First-principles data

With GGA-PBE, we obtain for rhombohedral CdMgSn2O6 (space group R3) a lattice constant a of 5.449 Å, a lattice constant c of 14.64 Å, a density of 6.219 g/cm³, a mean distance to the nearest neighbour of 2.091 Å, a shortest distance from O to its first shell of neighbours of 2.067 Å and a longest distance from O to its first shell of neighbours of 2.240 Å. With PBE+D3(BJ), we obtain for trigonal ordered InSe0.75S0.25 (space group P3m1) a volume of 28.6 Å³/atom. Calculations on a sheet of SnPb3S2Se2 with HSE yield a calculated band gap of 2.01 eV. Calculations on GaSb with PET-MAD-S 1.6 (machine-learned potential) yield a bulk modulus of 49 GPa. Measurements on GaSb (F-43m) find a bulk modulus of 57 GPa. With HSE06@PBE, we obtain for monoclinic HfGeSi4N8 (space group Pm) (under biaxial strain of +1.2% in the (001) plane) a calculated smallest direct gap of 4.356 eV. Calculations on Ca2BiTaO6 (space group P4/mmm) with MACE-MPA-0 (machine-learned potential) (remark: without LO-TO splitting) yield a top optical phonon of 790 cm-1. Calculations on rhombohedral SrLaFe2O6 (space group R32) with PBEsol+U yield a density of states within about 0.2 eV of the Fermi level of 0.103 states/eV per atom, a spin polarisation near the Fermi level of 94.28 % and a largest spin moment on one atom of 3.628 μB. Calculations on HfC (space group P63mc) with GGA-PBE yield a calculated band gap of 0.61 eV. Calculations on monoclinic Li3PSeS3 (space group Cm) with GGA-PBE yield a lattice constant a of 8.029 Å, a lattice constant b of 8.029 Å, a lattice constant c of 6.466 Å, a density of 2.278 g/cm³ and a mean distance to the nearest neighbour of 2.227 Å. With GGA-PBEsol, we obtain for orthorhombic FeCoB2 (space group Pmn2_1) (uniaxial [010] strain of -3%) a longest distance from Fe to its first shell of neighbours of 2.130 Å and a mean transverse strain of 1.004 %. Calculations on Rb3CrBr6 (space group I4/mmm) (at 4 GPa) with AM05 yield a net moment of 0.30 μB/atom. With GW (G₀W₀@PBE), we obtain for rhombohedral YAlO3 (space group R-3c) (under biaxial strain of +2.25% in the (0001) plane) a calculated smallest direct gap of 6.724 eV.